In experiments on Pb (Fm-3m), a = 4.95 Å (cF4, 298 K) and the density is 11.34 g/cm³ (cast). Calculations on face-centered cubic Pb with DFT-PBEsol yield a cell length a of 4.935 angstrom, a calculated density of 11.45 g/cc, a mean nearest-neighbour distance of 3.490 angstrom and a shortest interatomic distance involving Pb of 3.490 angstrom.
Measurements on TaC (NaCl type, Fm-3m) at ambient pressure find a = 4.454 Å (powder, 300 K, X-ray diffraction) and a density of 14.5 g/cm³ (X-ray density). Calculations on rock-salt TaC (at 5 GPa) with DFT-PBEsol yield a cell length a of 4.418 angstrom, a calculated density of 14.86 g/cc, a mean nearest-neighbour distance of 2.209 angstrom, a minimum first-shell distance around Ta of 2.209 angstrom, a maximum distance from Ta to its first-shell neighbors of 2.209 angstrom and a volumetric change of -1.400 %.
Calculations on rhombohedral ordered Sc0.5In0.5N (R-3m) with DFT-PBEsol yield a cell length a of 3.246 angstrom, a unit cell dimension c of 15.54 angstrom, a calculated density of 6.597 g/cc, a mean nearest-neighbour distance of 2.260 angstrom, a minimum first-shell distance around In of 2.317 angstrom and a maximum distance from In to its first-shell neighbors of 2.317 angstrom.
As measured, TaGa3 (I4/mmm) has a = 3.79, c = 8.94 Å (diffraction). With DFT-PBEsol, we obtain for TaGa3 (I4/mmm) a cell length a of 3.777 angstrom, a unit cell dimension c of 8.631 angstrom, a calculated density of 10.52 g/cc and a mean nearest-neighbour distance of 2.670 angstrom.